Simulation summary

Q: What does DFT-PBEsol give for trigonal InGaAlN3 in No. 156 (+2.4% [11-20] uniaxial strain)?
A: The atomic volume is 12.5 Å^3/atom.

Task: estimate the PET-MAD-S 1.6 (machine-learned potential) result for monoclinic TaVO5 in No. 6.
Answer: atomic volume 12.5 Å^3/atom
In the lab, TaVO5 (Pnma) shows a volume of 16.19 Å³/atom (diffraction).

Task: estimate the revPBE result for monoclinic TaNb2N3 in No. 12 (P = 2.5 GPa).
Answer: atomic volume 10.9 Å^3/atom

Task: estimate the PET-OMat-S (machine-learned potential) result for monoclinic InGa3O6 in No. 8 (biaxially strained by -3% in the (010) plane).
Answer: atomic volume 11.4 Å^3/atom